Task: estimate the PBE result for cubic K<sub>2</sub>AgAlCl<sub>6</sub> [Fm-3m] (+1.6% biaxial strain in the (001) plane, other dimensions held).
Answer: average nearest-neighbor distance 2.650 Å, shortest bond length from Ag to its first coordination sphere 2.709 Å and first-shell Ag bond distance (max.) 2.793 Å

Task: estimate the LDA result for HfTi3Si8 [C222] (+2% biaxial strain in the (001) plane).
Answer: density of states within about 0.4 eV of the Fermi energy 0.361 states/eV per atom, strain energy E<sub>s</sub> 12.32 meV per atom and mean in-plane stress σ<sub>∥</sub> (positive = tensile) 7.001 GPa

Q: What does PET-MAD-S 1.6+D3(BJ) (machine-learned potential) give for tsumoite (bismuth monotelluride) (+0.8% biaxial strain in the (0001) plane)?
A: The average volume per atom is 35.0 Å³ per atom.
Experiment gives unstrained BiTe (P-3m1) a volume of 33.89 Å³/atom (diffraction).

Task: estimate the PBE+D3(BJ) result for orthorhombic WMoSe<sub>4</sub> [Pmma].
Answer: unit cell dimension a 12.74 Å, length of lattice vector b 3.277 Å, lattice parameter c 5.677 Å, D<sub>calc</sub> 8.346 g/cc, average nearest-neighbor distance 2.529 Å and shortest bond length from W to its first coordination sphere 2.527 Å

Task: estimate the PET-OMAD-S (machine-learned potential) result for CaSnNP [R3m].
Answer: E<sub>form</sub> -0.39 eV/atom

Q: What does PET-OMAD-S (machine-learned potential) give for rhombohedral Hf<sub>5</sub>Al<sub>2</sub>C<sub>3</sub> [R-3m]?
A: The B<sub>0</sub> is 139 GPa.

Task: estimate the LDA result for rhombohedral PbTiI<sub>6</sub> [R3] (remark: doubtful).
Answer: electron effective mass m* 2.65 m_0

Q: What does PBE give for tetragonal STO [I4/mcm] (remark: without LO-TO splitting)?
A: The ω<sub>max</sub>(Γ) is 791 cm-1.
As measured, SrTiO3 (cubic perovskite, Pm-3m) has a highest zone-centre phonon of 546.1 cm⁻¹ (single crystal, 300 K, FTIR reflectivity).

Task: estimate the r2SCAN result for CuAl2-type Ta<sub>2</sub>Ni [I4/mcm].
Answer: computed electronic band gap 0.00 eV
As measured, Ta2Ni (I4/mcm) has a band gap of 0 eV (C16, a metal, no gap).

Task: estimate the PBE+D3 result for monoclinic Al<sub>3</sub>PAs<sub>2</sub> [Cm] (remark: doubtful: it includes the strain energy of another functional's geometry).
Answer: relative energy vs. Imm2 ordering 2.068 meV per atom

Task: estimate the PBEsol result for In3AlO6 [R3] (+1.5% uniaxial strain along [1-100], other dimensions held).
Answer: strain energy E<sub>s</sub> 2.273 meV per atom and axial stress under uniaxial loading (tensile positive) 4.604 GPa

Q: What does r2SCAN give for CdSn4S2Te3 [I4mm]?
A: The average volume per atom is 29.0 Å³ per atom.

Q: What does PBEsol give for a 2D form of ZrPtSSe<sub>3</sub>?
A: The computed electronic band gap is 0.52 eV.

Task: estimate the PW91 result for rhombohedral K<sub>3</sub>SbTe<sub>4</sub> [R3c] (-2.4% uniaxial strain along [11-20]).
Answer: computed smallest direct gap 0.348 eV

Q: What does PBE+U give for tetragonal K<sub>5</sub>Fe<sub>2</sub>MnO<sub>6</sub> [I-42d]?
A: The unit cell dimension a is 8.598 Å and the lattice parameter c is 14.38 Å.

Task: estimate the PBEsol result for BaSrTi2O6 [P4/mmm] (on the lattice of BaSrHf2O6) (remark: doubtful).
Answer: harmonic average of the effective mass of holes over crystal directions 1.274 m_0

Q: What does PBEsol give for tetragonal Mn<sub>2</sub>TeO<sub>6</sub> [P4<sub>2</sub>/mnm] (-3% uniaxial strain along [110])?
A: The average strain perpendicular to the loading direction is 0.487 %.

Q: What does PET-OMat-S (machine-learned potential) give for cubic Sn<sub>7</sub>C [P-43m] (-4.5% biaxial strain in the (001) plane, other dimensions held)?
A: The strain energy E<sub>s</sub> is 40.22 meV per atom and the mean in-plane stress σ<sub>∥</sub> (positive = tensile) is -5.197 GPa.

Task: estimate the PBE result for hexagonal Co<sub>5</sub>Cu [P-6m2] (+3% biaxial strain in the (0001) plane).
Answer: density of states within about 0.2 eV of the Fermi energy 0.892 states/eV per atom, spin polarization ratio near the Fermi energy -63.20 %, maximum site-projected spin moment 1.639 μB, strain energy E<sub>s</sub> 23.04 meV per atom and mean in-plane stress σ<sub>∥</sub> (positive = tensile) 10.55 GPa

Task: estimate the LAK result for trigonal WMoS<sub>3</sub>Se [P3m1] (-1.2% biaxial strain in the (0001) plane).
Answer: computed electronic band gap 1.09 eV

Task: estimate the BLYP result for cinnabar-type mercury selenide.
Answer: computed electronic band gap 0.39 eV
When HgSe (F-43m) is measured, the band gap is 0.0 eV (zero-gap material).

Q: What does PBEsol give for monoclinic ScGaAl<sub>4</sub>N<sub>6</sub> [Cm]?
A: The average volume per atom is 11.2 Å³ per atom.

Task: estimate the PBEsol result for macedonite (PTO).
Answer: unit cell dimension a 3.875 Å, D<sub>calc</sub> 7.997 g/cc, average nearest-neighbor distance 1.999 Å and minimum nearest-neighbour distance for Pb 2.509 Å
Experimentally, it has a = 3.903, c = 4.144 Å (tetragonal perovskite, 298 K) and a density of 7.9 g/cm³ (single crystal).

Task: estimate the r2SCAN+D4 result for η2-AlCu [C2/m] (+2% biaxial strain in the (001) plane).
Answer: density of states within about 0.2 eV of the Fermi energy 0.194 states/eV per atom

Task: estimate the WC result for orthorhombic InAl<sub>3</sub>P<sub>2</sub>As<sub>2</sub> [Pmm2] (+3% biaxial strain in the (010) plane).
Answer: harmonic average of the effective mass of holes over crystal directions 0.212 m_0

Task: estimate the PBEsol result for monoclinic La<sub>2</sub>TaSbO<sub>8</sub> [Cm] (-1% biaxial strain in the (010) plane) (remark: doubtful).
Answer: harmonic average of the effective mass of holes over crystal directions 2.495 m_0

Q: What does PBEsol give for monoclinic Hf<sub>4</sub>AuCu [C2/m] (-1% biaxial strain in the (001) plane)?
A: The density of states within about 0.2 eV of the Fermi energy is 0.495 states/eV per atom, the strain energy E<sub>s</sub> is 2.663 meV per atom and the mean in-plane stress σ<sub>∥</sub> (positive = tensile) is -2.207 GPa.

Task: estimate the rVV10 result for hexagonal InGaSSe [P-6m2].
Answer: B<sub>0</sub> 31 GPa

Q: What does PBEsol give for ZrTiCo2Sb2 [P-4m2]?
A: The Debye temperature from elastic constants is 410.6 K.

Q: What does r2SCAN give for rhombohedral bismuth(III) selenide [R-3m]?
A: The computed smallest direct gap is 0.413 eV.
Experimentally, it has a band gap of 0.3 eV (rhombohedral, single crystal).

Task: estimate the PBEsol result for monoclinic InGaPAs [Cm].
Answer: shortest bond length from P to its first coordination sphere 2.357 Å and first-shell P bond distance (max.) 2.555 Å

Q: What does revTPSS give for trigonal CoCu [P3m1]?
A: The density of states within about 0.2 eV of the Fermi energy is 0.493 states/eV per atom, the average electron speed at the Fermi level is 5.097 10⁵ m/s, the spin polarization ratio near the Fermi energy is -37.59 % and the maximum site-projected spin moment is 1.625 μB.